TlInS2-III (P63/mmc): calculated and measured properties

Lattice constant a: calculated: GGA-PBEsol 3.826 Å; r2SCAN meta-GGA 3.863 Å | experiment: 3.81 Å (diffraction)
Lattice constant c: calculated: GGA-PBEsol 14.64 Å; r2SCAN meta-GGA 14.96 Å | experiment: 14.88 Å (X-ray diffraction); 14.91 Å (diffraction)
Volume: calculated: HSEsol 23.23 Å³/atom; GGA-PBE 24.82 Å³/atom; r2SCAN+rVV10 23.7 Å³/atom; SevenNet-0 (machine-learned potential) 24.79 Å³/atom; DFT-LDA 22.77 Å³/atom; MACE-MPA-0 (machine-learned potential) 24.73 Å³/atom; PET-OMAD-S (machine-learned potential) 23.32 Å³/atom; PET-OMat-S (machine-learned potential) 24.79 Å³/atom; WC 23.66 Å³/atom; r2SCAN meta-GGA 24.16 Å³/atom; r2SCANh 24.05 Å³/atom; HSE06+D3 22.95 Å³/atom; GGA-PBEsol 23.32 Å³/atom | experiment: 23.43 Å³/atom (diffraction); 23.63 Å³/atom (diffraction)